DFT results

Measurements on unstrained SrC2 (I4/mmm) find a volume of 19.09 Å³/atom (diffraction). PET-OMAD-S (machine-learned potential) gives strontium carbide-I (uniaxial strain ∥ [110]: +3%) a volume of 19 Å³/atom.